Simulation summary

r²SCAN+rVV10 gives La₃Bi₂Te (space group P3̄m1, No. 164) a volume of 35.5 Å³ per atom.
r2SCAN meta-GGA gives HfZrMo (space group I4mm, No. 107) a volume of 20.2 Å³ per atom.
r²SCAN+U gives MgSc₂MoO₆ (space group P1, No. 1) a volume of 11.3 Å³ per atom.
r2SCAN meta-GGA predicts that Mg₂AuGa (space group P4/mmm, No. 123) has a volume of 18.0 Å³ per atom.
r²SCAN+U predicts that Ag₄PuF₁₀ (space group I4/m, No. 87) has a volume of 14.1 Å³ per atom.
r2SCAN meta-GGA predicts that La₄GaSn₃ (space group Pmm2, No. 25) has a volume of 31.3 Å³ per atom.
r2SCAN meta-GGA predicts that Rb₂Sn(IO₃)₆ (space group R3̄, No. 148) has a volume of 16.4 Å³ per atom.
r2SCAN meta-GGA predicts that Mg₂Ag₅Ga₅ (space group C2/m, No. 12) has a volume of 17.3 Å³ per atom.
r²SCAN+U gives SrGeMoO₅ (space group C2/c, No. 15) a volume of 13.4 Å³ per atom.
r2SCAN meta-GGA predicts that LiBiS₂ (space group R3̄m, No. 166) has a volume of 21.5 Å³ per atom.
r2SCAN meta-GGA gives Cs2KSnF8 (space group P2/m) a volume of 21.2 Å³ per atom.
r2SCAN meta-GGA gives Y3Co3In (space group Cmcm) a volume of 20.3 Å³ per atom.
r2SCAN meta-GGA gives LaNiZn (space group P6̄2m, No. 189) a volume of 19.7 Å³ per atom.
In the lab, Na2MgSi5O12 (P2/c) shows a volume of 10.20 Å³/atom (diffraction). r2SCAN meta-GGA predicts that Na₂MgSi₅O₁₂ clinopyroxene has a volume of 10.2 Å³ per atom.
r2SCAN meta-GGA predicts that Sc2TiRh5B2 (space group P4/mbm) has a volume of 13.4 Å³ per atom.
r2SCAN meta-GGA predicts that Cr₆CN₃ (space group P1, No. 1) has a volume of 9.8 Å³ per atom.
r²SCAN+U gives Sr₃YbMn₂O₈ (space group Amm2, No. 38) a volume of 12.7 Å³ per atom.
r2SCAN meta-GGA predicts that SrDyF₅ (space group C2/c, No. 15) has a volume of 13.5 Å³ per atom.
r²SCAN+rVV10 predicts that ordered CsBr₀.₄Cl₀.₆ (space group C2/m, No. 12) has a volume of 43.8 Å³ per atom.
r2SCAN meta-GGA gives HfIrPt (space group Cmcm, No. 63) a volume of 16.4 Å³ per atom.
r2SCAN meta-GGA predicts that Ba₂MnIr₃O₁₂ (space group R3̄m, No. 166) has a volume of 13.5 Å³ per atom.
r²SCAN+rVV10 gives SrSe₃ (space group P4̄2₁m, No. 113) a volume of 25.6 Å³ per atom.
r²SCAN+rVV10 gives MgInBi₂ (space group P4/mmm, No. 123) a volume of 27.8 Å³ per atom.
In the lab, Pb5Cu(SeO3)4Cl4 (C2/c) shows a volume of 18.39 Å³/atom (diffraction). r²SCAN+U predicts that Pb5Cu(SeO3)4Cl4 (space group C2/c) has a volume of 18.1 Å³ per atom.